How well do first-principles methods describe Tm2CuB4O10 (P21/c)?

Volume. Calculations give 8.83 Å³/atom with r²SCAN+U and 8.83 Å³/atom with DFT (r2SCAN). Experiment gives 8.90 Å³/atom (diffraction).